Calculated properties

1. NaBa4CuC2O10 (I-42m, #121), 12 GPa: r2SCAN average volume per atom 12.9 A^3/atom
2. KBiS2 (P-3m1, #164): LDA average volume per atom 25.8 A^3/atom [measured: KBiS2 (R-3m): volume 27.18 Å³/atom (293 K, diffraction)]
3. Bi4Se4I3Cl (Cm, #8): r2SCAN+D3(BJ) average volume per atom 33.9 A^3/atom
4. Ca2MgTe3 (P-3m1, #164): LDA average volume per atom 28.8 A^3/atom
5. Ir2PdZn3 (Cmmm, #65): r2SCAN average volume per atom 13.6 A^3/atom
6. Si2Sb2Te3Se3 (P1): rVV10 average volume per atom 30.3 A^3/atom
7. MnFeB2 (Imm2): HISS (remark: doubtful: a missing or small moment may come from starting with too little spin, or none) average volume per atom 8.0 A^3/atom
8. Ag2ZnGeS3Te (Cm): MACE-MPA-0+D3(BJ) (machine-learned potential) average volume per atom 22.9 A^3/atom
9. In4SbN3 (P-43m, #215): PBEsol average volume per atom 19.4 A^3/atom
10. cinnabar-type HgSe, (11-20) in-plane biaxial strain of +3%: r2SCAN+D3(BJ)-ATM average volume per atom 27.9 A^3/atom [measured: unstrained HgSe (F-43m): volume 27.98 Å³/atom (diffraction)]
11. Ti4N (Pm-3m, #221): vdW-DF-cx average volume per atom 14.2 A^3/atom
12. CdSbP (P3m1): sX-LDA average volume per atom 22.5 A^3/atom